Simulation summary

monoclinic CrNbVO₆ in Cm, monoclinic; DFT (r2SCAN); atomic volume: 11 Å^3/atom
tetragonal CsHSe in P4/nmm, tetragonal; DFT (r2SCAN); atomic volume: 30 Å^3/atom
tetragonal BaPrMn₂O₅ in P4/mmm, tetragonal; DFT (r2SCAN); atomic volume: 13 Å^3/atom
monoclinic lanthanum tantalate in C2/c, monoclinic; hybrid DFT (HSE06); atomic volume: 14 Å^3/atom; vs measured: LaTaO4 (Cmc21): volume 13.63 Å³/atom (diffraction)
cubic ScFeH₃ in Pm3̄m, cubic; DFT (r2SCAN); atomic volume: 8 Å^3/atom
LaIr2Ga3 in P6/mmm; DFT (r2SCAN); atomic volume: 18 Å^3/atom
hexagonal TlFe₃Te₃ in P6₃/m, hexagonal; r2SCAN+rVV10; atomic volume: 23 Å^3/atom; vs measured: volume 22.84 Å³/atom (diffraction)
orthorhombic Mn₂(CO₃)(SeO₃) in Pmn2₁, orthorhombic; r2SCAN+U; atomic volume: 12 Å^3/atom
LaYNiMnO6 in P21; DFT (r2SCAN); atomic volume: 11 Å^3/atom
trigonal Cu₃ScS₃ in P3̄1m, trigonal; DFT (r2SCAN); atomic volume: 16 Å^3/atom
rhombohedral Gd₂H₄Te in R3̄m, rhombohedral; DFT (r2SCAN); atomic volume: 14 Å^3/atom
orthorhombic LiNi₃B₂ in Cccm, orthorhombic; DFT-PBE; atomic volume: 10 Å^3/atom